Simulation summary

PBE predicts that the (110) surface of VMn in Pm-3m (4.0 Å film) (remark: doubtful: it includes the strain energy of another functional's geometry) has a surface energy per unit area of 3.21 J/m². PW91 predicts that CuO in P4₂/mmc has a near-Fermi-level density of states (DOS, window half-width ≈ 0.4 eV) of 0.568 states/eV per atom. SCAN predicts that SbAs₂P in Pm (remark: doubtful: it includes the strain energy of another functional's geometry) has an alloy formation enthalpy from the R3m parent compounds AsP and SbAs of 48.06 meV atom⁻¹. r2SCAN gives the (001) facet of NaKTe in Pnma (9.2 Å thick layer) an electron affinity of 1.23 eV. PBE+D3(BJ) predicts that 2H-WSe2 in P63/mmc has a cell parameter a of 3.279 angstrom and a lattice constant c of 12.79 angstrom. Experiment gives it a = 3.28, c = 12.98 Å (hexagonal). LDA predicts that TiCoNi2Si2 in Pmc21 (remark: doubtful: the average over energy may be far from the value at the Fermi level itself, and can even change the other way) has a near-Fermi-level density of states (DOS, window half-width ≈ 0.4 eV) of 0.783 states/eV per atom. PBE predicts that Cd4Mg2Zn2Se3Te5 in Pm (remark: doubtful: it includes the strain energy of another functional's geometry) has an alloy formation enthalpy from the Pm parent compounds Cd₄Zn₄Se₃Te₅ and Cd₄Mg₄Se₃Te₅ of 12.93 meV atom⁻¹. WC gives the (100) surface of HfO2 in Pca21 (10.4 Å film) an ionisation energy of 7.06 eV. SevenNet-l3i5 (machine-learned potential) gives a neutral cobalt interstitial in NiCo₂Si₆ in P-3m1 (vs. pure elements, 36 atoms/cell) a defect formation energy of 0.31 eV. rev-vdW-DF2 predicts that chromium substituting for niobium in NbSnS₄ in P3m1 (1/4 substitution) has a near-Fermi-level density of states (DOS, window half-width ≈ 0.4 eV) of 0.261 states/eV per atom, a spin polarisation of the electronic states near the Fermi level of -3.21 %, a total spin moment ms of the cell of 2.743 μ_B and a largest atomic spin magnetic moment of 2.647 μ_B. MACE-MPA-0 (machine-learned potential) predicts that ReO₃ in R-3m has an atomic volume of 13.6 A^3/atom. As measured, ReO3 (Pm-3m) has a volume of 13.02 Å³/atom (diffraction). rev-vdW-DF2 gives the (10-10) facet of WN in P6₃mc (5.1 Å thick layer) a workfunction of 5.23 eV. In the lab, WN (phase not stated) shows a work function of 5 eV (capacitor top electrode material). LDA gives Ga₄In₂PSb₃As₂ in Pm an atomic volume of 26.3 A^3/atom. PBEsol gives ordered Ga₀.₈Al₀.₂P in R3m (remark: doubtful: it includes the strain energy of another functional's geometry) a ΔHf of -0.46 eV/atom. PBE gives the (111) surface of L12 NbCo3 in Pm-3m (10.3 Å film) a workfunction of 4.85 eV. AM05 gives cadmium substituting for indium in InSc₂N₃ in P-3m1 (1/8 substitution) (remark: doubtful: it includes the strain energy of another functional's geometry) a ΔE_sub of 1.60 eV. PBEsol gives AlGa₄N₃P₂ in R3m an elastic stiffness constant C33 of 281.1 GPa and an elastic stiffness constant C44 of 58.29 GPa. r2SCAN gives a neutral Se-on-Ge antisite in a sheet of GeSb2Se4 (28-atom cell) (remark: doubtful) an electron affinity of 4.53 eV. PBE gives a neutral Zn vacancy (site 3 of 5) in Cd2Zn5O7 in R3m (42-atom cell) a total spin moment ms of the cell of 1.917 μ_B and a largest atomic spin magnetic moment of 0.310 μ_B. AM05 gives L12 GaFe₃ a near-Fermi-level density of states (DOS, window half-width ≈ 0.4 eV) of 0.612 states/eV per atom, a spin polarisation of the electronic states near the Fermi level of -32.94 % and a largest atomic spin magnetic moment of 2.348 μ_B. In experiments on GaFe3 (Fm-3m), the ordered moment is 2.5 μB (for Fe). PBE predicts that a neutral lithium monovacancy in CoLiF₄ in P2₁/c (supercell of 36 atoms) (remark: not the ground state; doubtful) has a total spin moment ms of the cell of 15 μ_B. vdW-DF-cx predicts that the (100) facet of ordered AlP₀.₈As₀.₂ in Imm2 (7.8 Å thick layer) has an electron affinity of 4.14 eV. PBE predicts that a neutral nitrogen monovacancy (next to 4 Hf and 2 Nb) in NbHf₃N₄ in Pm-3m (supercell of 32 atoms) has an average outward displacement of the defect's nearest neighbors of -0.032 angstrom and a maximum displacement of a host atom from its unrelaxed position of 0.092 angstrom. PBE predicts that neutral rhenium on the sodium site (next to 4 As, 4 Na, 1 P and 4 Re) in ordered NaReAs₀.₅P₀.₅ in P4mm (+3% biaxial strain in the (001) plane, 24-atom supercell) has a near-Fermi-level density of states (DOS, window half-width ≈ 0.4 eV) of 0.589 states/eV per atom.